Computed values

## Zn₄S₃ (P-43m)
r2SCAN results
energy of formation: -0.56 eV per atom

## lanthanum oxytelluride (I4/mmm)
HSE06 results
calculated least direct gap: 3.05 eV

## PtTl (P6/mmm), (0001) surface
r2SCAN results
surface energy: 0.57 J/m²

## TlSe-type thallium indium sulfide
HSE06 results
calculated band gap: 1.40 eV
expt.: TlInS2 (monoclinic layered, C2/c): band gap = 2.23 eV (300 K, optical measurements)

## CsPb4LaF12 (C2)
r2SCAN results
energy of formation: -3.01 eV per atom

## BaLuSb (I4/mmm)
r2SCAN+rVV10 results
volume: 34.2 Å³ per atom

## Os(0001)-supported Au₃Pd with an interlayer of Re (0 °C)
RPBE harmonic vibrations results
M-CO stretch of atop CO: 369 cm⁻¹

## ThCuPO (P4/nmm)
r2SCAN+rVV10 results
density: 9.13 g/cm³
energy above competing phases: -54 meV/atom
cohesive energy: 6.43 eV/atom
states at Fermi level: 0.04 per eV per atom